r2SCAN+rVV10 gives Na2Ga3 (space group I4/mmm) an atomic volume of 23 A^3/atom.
As measured, InAg2Dy (Fm-3m) has a volume of 20.27 Å³/atom (diffraction). PBE gives InAg2Dy (space group Fm-3m) an atomic volume of 21 A^3/atom.
PBEsol gives TlKO2 (space group R-3m) an atomic volume of 16 A^3/atom.
r2SCAN+U+rVV10 predicts that MnCs2Br5 (space group I4mm) has an atomic volume of 37 A^3/atom.
r2SCAN predicts that LaNaGe (space group P-62m) has an atomic volume of 27 A^3/atom.
Experimentally, CuZn2As2O8 (P-1) has a volume of 12.04 Å³/atom (diffraction). r2SCAN predicts that stranskiite (CuZn2As2O8) has an atomic volume of 12 A^3/atom.
HSE06 predicts that AlCsTe2 (space group I4/mcm) has an atomic volume of 38 A^3/atom.
Experimentally, MnKP (P4/nmm) has a volume of 23.36 Å³/atom (diffraction). r2SCAN+rVV10 predicts that MnKP (space group P4/nmm) has an atomic volume of 22 A^3/atom.
r2SCAN gives Rb2MgCdH6 (space group Fm-3m) an atomic volume of 14 A^3/atom.
Experimentally, Na3AlH6 (P21/c) has a volume of 11.48 Å³/atom (diffraction). r2SCAN gives beta-sodium hexahydroaluminate (space group Fm-3m) an atomic volume of 11 A^3/atom.
Measurements on HgCsCl3 (P21/c) find a volume of 31.11 Å³/atom (diffraction). r2SCAN predicts that HgCsCl3 (space group P63/mmc) has an atomic volume of 31 A^3/atom.
r2SCAN+U gives NiBi2BaO6 (space group P21) an atomic volume of 14 A^3/atom.
As measured, ZrC (Fm-3m) has a volume of 12.98 Å³/atom (298 K, diffraction). PBE predicts that ZrC (zirconium(IV) carbide) (space group P63/mmc) has an atomic volume of 13 A^3/atom.
r2SCAN predicts that Al2MgLa2Ca (space group Cmmm) has an atomic volume of 28 A^3/atom.
r2SCAN predicts that Sc2OsTl (space group Fm-3m) has an atomic volume of 19 A^3/atom.
r2SCAN gives MoCaF6 (space group Fm-3m) an atomic volume of 19 A^3/atom.
r2SCAN predicts that Cu2PbO3 (space group Cmme) has an atomic volume of 13 A^3/atom.
r2SCAN gives Co5Se6 (space group R-3) an atomic volume of 16 A^3/atom.
HSEsol predicts that LiBaInSb2 (space group I-4m2) has an atomic volume of 29 A^3/atom.
Measurements on VCl3 (R-3) find a volume of 22.62 Å³/atom (diffraction). r2SCAN+U+rVV10 gives VCl3 (space group C2/c) an atomic volume of 24 A^3/atom.
r2SCAN gives Cd4CuLa5 (space group P4/mmm) an atomic volume of 29 A^3/atom.
HSE06 predicts that Sn4SrBaAs4 (space group P-3m1) has an atomic volume of 31 A^3/atom.
r2SCAN predicts that InVO3 (space group Pmmn) has an atomic volume of 18 A^3/atom.
r2SCAN gives V2NiB2H (space group P4/mbm) an atomic volume of 8 A^3/atom.
r2SCAN+rVV10 predicts that La2O2(OH)F (space group P1) has an atomic volume of 15 A^3/atom.
Experiment gives SiO2 (P3121) a volume of 12.56 Å³/atom (diffraction). r2SCAN predicts that SiO2 (silicon(IV) oxide) (space group P-4m2) has an atomic volume of 20 A^3/atom.
r2SCAN+rVV10 predicts that SnBiO2Br (space group I4mm) has an atomic volume of 20 A^3/atom.
r2SCAN predicts that Sn2InNaSb4 (space group I-4) has an atomic volume of 37 A^3/atom.
r2SCAN+U gives MnRb2Br4 (space group I4/mmm) an atomic volume of 35 A^3/atom.
r2SCAN gives TiNa2TeO6 (space group R-3) an atomic volume of 12 A^3/atom.
r2SCAN+D4 predicts that NbI2Br3 (space group C2/m) has an atomic volume of 35 A^3/atom.
r2SCAN gives Co7U4Si6 (space group Im-3m) an atomic volume of 15 A^3/atom.